First-principles data

Measurements on Bi3Se4 (R-3m) find a volume of 29.67 Å³/atom (diffraction). Within PBE+D3(BJ), Bi₃Se₄ (space group #166) is found to have a V/N of 28.3 Å^3/atom.
Within PBEsol+D3, BaSrCl4 (space group P4/mmm) is found to have a V/N of 29.5 Å^3/atom.
Hf₂N₆Nb₂TiZr (space group #5) was studied in PBEsol, where its V/N equals 10.9 Å^3/atom.
Ti2TaVO8 (space group Pmm2) was studied in PBEsol, where its V/N equals 17.1 Å^3/atom.